We ran DFT (LDA) on Al3PAs2 (P3m1) and found that its CBM effective mass is 0.34 m_e.

When 3R-MoS2 (+1.5% shear strain between [0001] and [11-20]) is calculated with GFN1-xTB (tight binding) (remark: doubtful: it relaxed to a cell whose proportions differ from the given one's by over 8%), the calculated direct band gap is 1.376 eV.

We ran PET-OMat-S (machine-learned potential) on C14 TiMn2 (-2% biaxial strain in the (0001) plane) and found that its volume per atom is 12.3 Å³/atom. As measured, unstrained TiMn2 (P63/mmc) has a volume of 13.27 Å³/atom (diffraction).

When TiW (Pm-3m) (-2.4% uniaxial strain along [111]) is calculated with SevenNet-0 (machine-learned potential), the E_strain is 3.601 meV/atom and the applied uniaxial stress (σ > 0 for tension) is -2.989 GPa.

When MnS2 (Pnnm) is calculated with AM05, the highest spin magnetic moment among all atomic sites is 1.086 μ_B. Experimentally, MnS2 (Pa-3) has an ordered moment of 5 μB (for Mn, 4.2 K).

When Ni3Au (Pm-3m) is calculated with PET-OMat-S (machine-learned potential) (remark: without LO-TO splitting), the highest optical phonon frequency at Γ is 244 cm-1.

When Be3Zn3S4Se2 (Cm) (+1% uniaxial strain along [001]) is calculated with DFT-PBEsol, the reciprocal of the direction-averaged inverse hole effective mass is 0.401 m_e.

We ran PET-OMat-S (machine-learned potential) on Ag3Cu3Sn2 (Amm2) and found that its volume per atom is 17.2 Å³/atom.

We ran DFT-PBEsol on BaLu2Zr (P-6m2) and found that its density of states within about 0.2 eV of the Fermi energy is 1.189 states/eV per atom and its average Fermi velocity is 2.563 10⁵ m/s.

When In2AlN3 (P-3m1) is calculated with HSE06+D3(BJ), the calculated energy gap is 2.27 eV.

We ran DFT (LDA) on NbSnReWS8 (Pmm2) and found that its formation energy from the elements is -0.64 eV atom⁻¹.

We ran GW (G₀W₀@PBE) on ZrOS (P-4m2) (at 15 GPa) and found that its calculated direct band gap is 2.697 eV.

We ran DFT-PBE on Os3Si (Fm-3m) and found that its volume per atom is 14.2 Å³/atom.

When Ge3Si3N8 (R3) is calculated with DFT-PBEsol, the elastic Debye temperature θD is 769.2 K.

When Sr2ZrSnO6 (I4/m) (at 6 GPa) is calculated with DFT-PBE, the volume per atom is 13.5 Å³/atom.

When an atomically thin sheet of CoBr2 (-1.5% biaxial strain in its plane) is calculated with hybrid DFT (HSE06), the calculated energy gap is 3.07 eV.

When In6P5As (Pm) is calculated with PET-OMAD-S (machine-learned potential), the compression modulus is 63 GPa.

We ran GFN1-xTB (tight binding) on Ge3Si (P6_3mc) and found that its volume per atom is 23.7 Å³/atom.

We ran AM05 on Pd3Cu (Pmmm) (remark: without LO-TO splitting) and found that its highest optical phonon frequency at Γ is 231 cm-1.

We ran DFT-PBEsol on Li2NbBiO6 (R-3) (+0.75% uniaxial strain along [0001]) and found that its CBM effective mass is 0.71 m_e.

We ran DFT-PBE on FeNiB (Fmmm) (-1% biaxial strain in the (010) plane) and found that its total magnetic moment per atom is 0.62 μ_B/atom.

We ran revPBE on Hf3ZrN4 (Pm-3m) and found that its volume per atom is 11.9 Å³/atom.

When HfSSe (C2/m) (+0.75% shear strain between [010] and [001]) is calculated with GW (G₀W₀@PBE), the calculated direct band gap is 1.157 eV.

We ran TPSS on MoCrO3S3 (Pm) (remark: doubtful: the gap is so narrow that the bands may be crossed or inverted) and found that its calculated energy gap is 0.09 eV.

When zincblende SnSi is calculated with PBE+D3, the volume per atom is 28.0 Å³/atom.

When PbSb2O6-type SrSb2O6 (P-31m) (+3% biaxial strain in the (0001) plane, other dimensions held) is calculated with DFT-PBE (remark: without LO-TO splitting), the highest optical phonon frequency at Γ is 599 cm-1.

When SnGe (I-4m2) (+2.4% biaxial strain in the (001) plane) is calculated with PET-MAD-S 1.6 (machine-learned potential), the E_strain is 7.500 meV/atom and the mean in-plane stress σ∥ (positive = tensile) is 1.719 GPa.

We ran DFT (LDA) on MgCuPI (R3m) (remark: doubtful: it includes the strain energy of another functional's geometry) and found that its formation energy from the elements is -0.47 eV atom⁻¹.

When HfZrO4 (P-4m2) (+3% biaxial strain in the (001) plane, other dimensions held) is calculated with DFT-PBE, the avg. NN distance rNN is 2.098 Å, the minimum distance from Hf to its nearest neighbors is 2.093 Å and the first-shell Hf bond distance (max.) is 2.093 Å.

We ran mBJ on GeSnS2 (Pma2) and found that its CBM effective mass is 0.34 m_e.

When PdMnTe2Se2 (P2/m) is calculated with PET-OMat-S (machine-learned potential), the formation energy from the elements is -0.32 eV atom⁻¹.

We ran DFT (LDA) on Si5C4Sn (R3m) (at 4.5 GPa) and found that its density of states within about 0.2 eV of the Fermi energy is 0.227 states/eV per atom.